First-principles data

PBE0@PBE predicts that HgZn₅S₆ (P3m1) (on the lattice of Cd5HgS6) has a theoretical Eg of 2.09 eV. SevenNet-0 (machine-learned potential) predicts that YNa₂S₂F (Cmmm) has a formation energy from the elements of -1.97 eV per atom. MACE-MPA-0 (machine-learned potential) gives Cr₂CuAgSe₄ (Cm) a bulk modulus B0 of 67 GPa. PET-MAD-S 1.6 (machine-learned potential) gives BiReO₄ (Cmcm) (-2% uniaxial strain along [001]) an energy difference ΔE with respect to the unstrained lattice of 3.049 meV per atom and a uniaxial tensile stress (negative in compression) of -3.754 GPa. TPSS predicts that LiLaZn4Ge4 (P4mm) (+1.5% uniaxial strain along [110]) has a density of states within about 0.2 eV of the Fermi energy of 0.185 states/eV per atom. r²SCAN predicts that a 2D form of WSe₂ (remark: without LO-TO splitting) has a highest-frequency Γ mode without LO–TO splitting of 307 cm⁻¹. GGA-PBEsol gives ZnCd₂CaO₄ (Pm) (Pm order with 46% unlike pairs) a theoretical Eg of 0.61 eV. r²SCAN gives a 2D form of NiCuO₄ (+1% biaxial strain in its plane) a density of states within about 0.2 eV of the Fermi energy of 0.225 states/eV per atom, a spin polarisation in the vicinity of the Fermi level of 93.61 %, a largest local magnetic moment (spin contribution) of 0.401 μ_B, an energy difference ΔE with respect to the unstrained lattice of 2.200 meV per atom and an average in-plane stress (tensile positive) of 1.591 N/m. GGA-PBEsol gives ordered Si₁.₅Ge₁.₅N₄ (Pm) a shortest center-to-vertex distance in the Si coordination polyhedron of 1.729 angstrom and a maximum first-shell Si–neighbour separation r_max of 1.777 angstrom. In experiments on GaAs (zincblende, F-43m), the band gap is 1.43 eV. PBE0 predicts that wurtzite GaAs (P63mc) has a theoretical Eg of 1.34 eV. MACE-MPA-0 (machine-learned potential) predicts that AuLiB₂C₂ (P3̄m1) (remark: doubtful: it relaxed to a cell whose proportions differ from the given one's by over 8%; without LO-TO splitting) has a highest-frequency Γ mode without LO–TO splitting of 726 cm⁻¹. GGA-PBE predicts that Al4PAs3 (Amm2) has a formation energy from the elements of -0.52 eV per atom. GGA-PBEsol predicts that Co2Ni5 (Immm) has a lattice parameter along the a axis of 2.441 angstrom, a lattice parameter b of 3.468 angstrom, a lattice constant c of 17.14 angstrom, a mass density of 9.415 g cm⁻³, a mean nearest-neighbor separation of 2.433 angstrom and a shortest center-to-vertex distance in the Ni coordination polyhedron of 2.428 angstrom. rSCAN gives Al2SiO5 (Pnma) (on the lattice of Ga2SiO5) an electron effective mass m* of 0.40 mₑ. rSCAN predicts that LiIn (Fd-3m) has a density of states within about 0.2 eV of the Fermi energy of 0.180 states/eV per atom and an average electron speed at the Fermi level of 5.799 10⁵ m/s. GGA-PBE predicts that ordered Mg₀.₅Zn₀.₅O (Pm) (+2% biaxial strain in the (010) plane) has a maximum first-shell Zn–neighbour separation r_max of 2.043 angstrom and an ε⊥ (normal to the (010) plane) of -1.821 %. r²SCAN predicts that Co₇Ti₄Ge₆ (Im3̄m) (+2% uniaxial strain along [111]) (remark: doubtful) has a density of states within about 0.4 eV of the Fermi energy of 0.554 states/eV per atom. GGA-PBEsol gives ZnGeN₂ (P3m1) (+2.25% biaxial strain in the (0001) plane, other dimensions held) (remark: doubtful) a shortest center-to-vertex distance in the N coordination polyhedron of 1.794 angstrom. GGA-PBEsol gives RuSi₂ (Fm3̄m) a lowest zone-center optical phonon frequency (negative if imaginary) of 266.7 cm⁻¹. GGA-PBEsol gives Sn₂Ag₃Ni₃ (P4mm) a theoretical Eg of 0.00 eV. HSE gives ZnBaOS (Cmcm) (-1% uniaxial strain along [100]) a theoretical lowest direct bandgap of 3.740 eV. PBE+D3 gives ordered InTe₀.₂₅Se₀.₂₅S₀.₅ (P3m1) (remark: doubtful: the gap is so narrow that the bands may be inverted) an electron effective mass m* of 0.07 mₑ. Stillinger-Weber (force field) predicts that ordered Hg₀.₅Zn₀.₅Te (R3m) has a bulk modulus B0 of 48 GPa. PET-OMat-S (machine-learned potential) predicts that L10 NiCu (P4/mmm) (-2.4% biaxial strain in the (001) plane, other dimensions held) (remark: without LO-TO splitting) has a highest-frequency Γ mode without LO–TO splitting of 306 cm⁻¹. GGA-PBEsol gives Al₂GaAs₃ (Imm2) a maximum first-shell As–neighbour separation r_max of 2.460 angstrom. SevenNet-0 (machine-learned potential) predicts that NiCo₂RuSi₈ (C2/m) (+1% biaxial strain in the (010) plane) has a volume of 13.6 Å³/atom. SCAN gives rock-salt LaS a density of states within about 0.2 eV of the Fermi energy of 0.545 states/eV per atom and an average electron speed at the Fermi level of 7.353 10⁵ m/s. RPBE predicts that Al₄NiRh₂Mn (Cmmm) has a density of states within about 0.4 eV of the Fermi energy of 0.446 states/eV per atom, a spin polarisation in the vicinity of the Fermi level of -26.65 % and a largest local magnetic moment (spin contribution) of 1.246 μ_B. r²SCAN gives Ru4SnSi3 (R3) a formation energy from the elements of -0.41 eV per atom. HSE06@PBE gives ordered Mg₀.₅Zn₀.₅HfO₃ (R3) a theoretical Eg of 6.35 eV. GGA-PBEsol gives TaLuO₄ (Cmmm) (remark: doubtful) an electron effective mass m* of 0.88 mₑ. Measurements on BaTe (Fm-3m) find a bulk modulus of 29.4 GPa. rSCAN gives rock-salt BaTe (Fm-3m) a bulk modulus B0 of 30 GPa.